- WHf3S4Se4 (Cm), Cm order with 33% unlike pairs: PET-MAD-S 1.6 (machine-learned potential) enthalpy of formation -1.36 eV/atom
- Sc6PBi5 (C2/m): DFT (r2SCAN) enthalpy of formation -0.96 eV/atom
- NbSi2O6 (P-31m): WC (remark: doubtful: it includes the strain energy of another functional's geometry) enthalpy of formation -2.68 eV/atom
- Pd6AgAl2 (Fmmm): DFT (r2SCAN) enthalpy of formation -0.55 eV/atom
- CaTiH6 (R-3): DFT (LDA) enthalpy of formation -0.07 eV/atom
- Sc5CoGa4 (P4/mmm): SCAN (remark: doubtful: it includes the strain energy of another functional's geometry) enthalpy of formation -0.66 eV/atom
- Sr2P2O2Se3 (C2/m): MACE-MPA-0 (machine-learned potential) enthalpy of formation -1.52 eV/atom
- CaMg3Ge8O20 (Pm): DFT (r2SCAN) enthalpy of formation -2.18 eV/atom
- ZrPt2 (Immm): SOGGA enthalpy of formation -0.96 eV/atom
- TaMoCo5Rh (P4/mmm): DFT (r2SCAN) (remark: doubtful: a missing or small moment may come from starting with too little spin, or none) enthalpy of formation -0.02 eV/atom
- Hf5Au (C2/m): DFT (PBEsol) enthalpy of formation -0.15 eV/atom
- Ca5Se4Te (I4/m): DFT (LDA) enthalpy of formation -2.10 eV/atom
- CuZnAlSe3 (Cm): DFT (LDA) (remark: doubtful: it includes the strain energy of another functional's geometry) enthalpy of formation -0.60 eV/atom
- VGeO4 (I-4): r²SCAN+D3(BJ)-ATM enthalpy of formation -2.06 eV/atom
- RhCo3Ni2 (Amm2): DFT (PBEsol) enthalpy of formation 0.03 eV/atom
- Mg3NbO4 (Cmmm): revTPSS (remark: doubtful: it includes the strain energy of another functional's geometry) enthalpy of formation -2.29 eV/atom
- YHf3N4 (P63/mmc): hybrid DFT (HSE06) enthalpy of formation -1.79 eV/atom
- PtCuGaAl (F-43m): hybrid DFT (HSE06) enthalpy of formation -0.59 eV/atom
- MoInOF2 (P4/mmm): DFT (PBEsol) enthalpy of formation -1.51 eV/atom
- TiAgGa (P63/mmc): DFT (r2SCAN) enthalpy of formation -0.18 eV/atom
- Ta2C3 (Cmcm): RPA@r²SCAN enthalpy of formation 0.33 eV/atom
- CH2N4 (P1): PET-OMat-S+D3(BJ) (machine-learned potential) enthalpy of formation 0.04 eV/atom [observed: formation enthalpy = 237.1 kJ/mol (quoted from the NIST WebBook)]
- W2PtCo2Si4 (P3m1): DFT (r2SCAN) enthalpy of formation -0.09 eV/atom
- VMo2 (P21/m): DFT (PBEsol) enthalpy of formation -0.09 eV/atom